Calculated properties

* tetragonal Ag1 Cu1 Hg1 Se4 Si1 in I-4, No. 82: HSE06+D3 calculated E_gap 1.03 eV
* tetragonal Cu2 Mg1 Si1 Te4 in I-42m, No. 121: HSEsol, of the electrons alone, at long wavelengths refr. index 2.851, n_max − n_min 0.120
* tetragonal Ba2 O10 Rb1 Ta3 in P4/mmm, No. 123: r2SCAN mass density 7.17 g cm⁻³, energy relative to the most stable decomposition products 12 meV per atom, E_coh 6.73 eV/atom
* Ag2O3 in Fdd2: r2SCAN r2SCAN λep at 0.1 e⁻/atom doping 0.41, α²F-weighted log-average phonon energy from r2SCAN with 0.1 excess electrons per atom 27.4 meV, superconducting critical temperature Tc at an electron doping of 0.1 per atom (anisotropic theory, r2SCAN) 1.4 K, SC transition temperature (r2SCAN, electron-doped, 0.1 e⁻/atom) 1.2 K
* Ga1 N1: at 0 K, r2SCAN largest clamped electro-optic coefficient 0.56 pm/V, maximum clamped n³r/ε (ε along the applied field) 0.69 pm/V, constant-strain EO figure of merit n³r in the most favorable direction 7.3 pm/V
* hexagonal Mg1 Mo1 N2 in P63/mmc, No. 194: G0W0 with spin-orbit coupling calculated E_gap 1.27 eV
* roquesite (CuInS2): r2SCAN with the gap of HSE06, with independent particles max. principal RI (λ = 1310 nm) 2.86
* triclinic Na5P3O10·6H2O in P-1, No. 2: r2SCAN+rVV10 cell volume per atom 10.2 Å³ per atom
* orthorhombic Cs1 Er1 Te3 Zn1 in Cmcm, No. 63: r2SCAN+rVV10 cell volume per atom 35.0 Å³ per atom [expt.: volume 35.01 Å³/atom (153 K, diffraction)]
* orthorhombic Ga1 In1 S3 in Cmc21, No. 36, (010) slab: r2SCAN+rVV10 E_vac − E_VBM 7.06 eV
* monoclinic Co6 In1 Zn5 in P2/m, No. 10: r2SCAN K0 142 GPa
* hexagonal Co1 Te2 Tm6 in P-62m, No. 189: r2SCAN, with independent particles 365 nm k value of the film 2.11, n_film(365 nm) 2.37
* chalcopyrite LiAlTe2: HSE06, on the structure from r2SCAN+rVV10, of the electrons alone, at long wavelengths optical birefringence from the HSE06 hybrid functional 0.050, n (HSE06) 2.356
* orthorhombic perovskite CaMnO3, gap: own, wavelength: 589, thickness: 30: r2SCAN with independent particles and r2SCAN's gap variation of the optical absorption onset with polarisation 0.04 eV, linear absorption coefficient at a wavelength of 589 nm 18.91 per μm, photovoltaic efficiency limit for an absorber thickness of 30 nm 16.9 %, ε∞ (IPA) 8.35
* β-NbON: r2SCANh ΔHf -2.00 eV/atom
* orthorhombic Ga1 Gd3 O1 in Pnma, No. 62: r2SCAN cell volume per atom 21.9 Å³ per atom
* cubic Bi1 Mg1 Pd1 in F-43m, No. 216: r2SCAN+rVV10 cell volume per atom 22.2 Å³ per atom
* tetragonal B4 Ca1 Fe4 in P42/n, No. 86: r2SCAN+rVV10 site magnetic moment (max.) 1.79 μB, volume magnetization μ0M 0.00 T, unsigned degree of spin polarisation at EF 0.00 %, energy by which FM order is favored over the best competing order -97 meV per magnetic atom
* monoclinic Cu1 Mn1 O2 in C2/m, No. 12, temperature: 300: Boltzmann equation in the hybrid HSE06 average phonon broadening relative to mode frequency at 300 K from the BTE with the HSE06 hybrid functional 1.78 %, proportion of lattice thermal conductivity due to interband phonon tunnelling at 300 K (Boltzmann transport, HSE06) 0.54 %
* BaGa4O7 in C2/c, (001) surface: r2SCAN surface energy 1.04 J/m^2
* rhombohedral As1 Li1 Sn1 in R-3m, No. 166: r2SCAN+rVV10 cell volume per atom 21.9 Å³ per atom
* orthorhombic Ba1 F2 Fe2 O7 P2 in Pmmn, No. 59: r2SCAN+U Λ50 (r2SCAN+U phonon BTE, 300 K) 13.4 nm, four-phonon scattering fraction for heat-carrying modes at 300 K from the Boltzmann transport equation with r2SCAN+U 13.1 %
* orthorhombic perovskite TbFeO3, gap: own, wavelength: 365, period: 100, width: 30, height: 150: r2SCAN+U, with independent particles n_film(365 nm) 2.57, 365 nm k value of the film 0.45
* rhombohedral Mo6 Nd1 Se8 in R-3, No. 148: r2SCAN+rVV10 plasma frequency maximized over polarization directions 1.77 eV, plasma frequency anisotropy (ωp,max − ωp,min) 0.86 eV